Formula & Space group & System & experiment & Functional & Remark & Result \\
\hline
Ni3AuSn2 & P6/mmm & - & - & r2SCAN+rVV10 & doubtful & density of states within about 0.2 eV of the Fermi level 0.580 states/eV per atom \\
silicon & No. 136 & - & - & Tersoff (force field) & - & energy relative to the P43212 structure -251.6 meV/atom \\
BaYAlO4 (barium yttrium aluminum oxide) & No. 74 & using the BaScAlO4 cell parameters & - & PBEsol & - & hole mass (harmonic mean over directions) 1.153 m_e \\
Pt5NiPdSi2 (platinum nickel palladium silicide) & No. 119 & biaxially strained by +1% in the (001) plane & - & PBEsol & - & volume 15.6 Å³/atom \\
C6H8O4 & No. 1 & biaxially strained by +1.2% in the (010) plane & unstrained C6H8O4 (P1): volume = 9.21 Å³/atom (293 K, diffraction) & rVV10 & - & volume 8.7 Å³/atom \\
Mo3Al2 & P4/mbm & at 10 GPa & - & LDA & - & density of states within about 0.2 eV of the Fermi level 0.796 states/eV per atom \\
intermetallic TaCu & No. 221 & - & - & RPA@PBEsol & doubtful: it includes the strain energy of another functional's geometry & formation energy 0.18 eV/atom \\
NaOsBr6 & R-3m & at 1 GPa & - & r2SCAN & - & volume 33.4 Å³/atom \\
ordered Hf0.5Zr0.5Fe2 & No. 216 & using the HfFe4Pd cell parameters & - & r2SCAN & - & elastic constant C44 119.5 GPa; largest spin moment on one atom 2.304 μB; Poisson's ratio (Hill average) 0.270; longitudinal speed of sound in a polycrystal 5.760 km/s; transverse speed of sound in a polycrystal 3.235 km/s; elastic Debye temperature 447.9 K \\
K4CuAgSbBi & No. 8 & +0.5% uniaxial deformation along [001] & - & r2SCAN & - & volume 34.2 Å³/atom \\
MoCo3SiGe3 & No. 1 & under 7.5 GPa pressure & - & r2SCAN & - & longest distance from Mo to its first shell of neighbours 2.865 Å; change in volume -3.829 % \\
ordered La2Rh2In0.5Ga0.5 & No. 12 & - & - & PBEsol & - & density of states within about 0.2 eV of the Fermi level 0.784 states/eV per atom \\
InAl2P2Sb & No. 8 & - & - & vdW-DF-cx & doubtful & electron effective mass 0.35 m_e \\
Sn3S4Te2 & No. 156 & biaxially strained by +2% in the (0001) plane & - & LDA & - & density of states within about 0.2 eV of the Fermi level 0.235 states/eV per atom \\
Nb2SbO7F & No. 65 & biaxially strained by -1.5% in the (001) plane & - & r2SCAN & - & hole mass (harmonic mean over directions) 2.149 m_e; energy relative to the unstrained cell 11.12 meV/atom; mean in-plane stress, positive in tension -9.774 GPa \\
intermetallic Ni2Cu4Al & No. 160 & - & - & PBEsol & - & magnetic moment 0.04 μB/atom \\
intermetallic Ta4Mo3 & No. 107 & - & - & r2SCAN & - & volume 16.9 Å³/atom \\
intermetallic BaRh2Sn & No. 194 & biaxially strained by -3% in the (10-10) plane & - & PBEsol & - & energy relative to the unstrained cell 15.90 meV/atom \\
Cr3FeCo4 & I4/mmm & -1.5% biaxial strain in the (001) plane & - & PBEsol & doubtful & volume 10.2 Å³/atom \\
GdNiAl4Ge2 (gadolinium nickel aluminum germanide) & No. 166 & - & - & r2SCAN & - & density of states within about 0.2 eV of the Fermi level 0.181 states/eV per atom; spin polarisation near the Fermi level 7.37 %; largest spin moment on one atom 6.806 μB \\
Nb4MoSi3C8 & P3m1 & -0.8% biaxial strain in the (0001) plane & - & PBEsol & - & volume 12.3 Å³/atom \\
CaLiGe (calcium lithium germanide) & No. 194 & - & - & BEEF-vdW & - & volume 22.1 Å³/atom \\
WHfS2Te2 & P-3m1 & -1.5% biaxial strain in the (0001) plane, other dimensions held & - & r2SCAN+D3(BJ) & - & density of states within about 0.4 eV of the Fermi level 0.406 states/eV per atom; mean in-plane stress, positive in tension -2.821 GPa \\
Hf2ZrSiS8 & P-42m & - & - & PBEsol & - & theoretical band gap 0.58 eV \\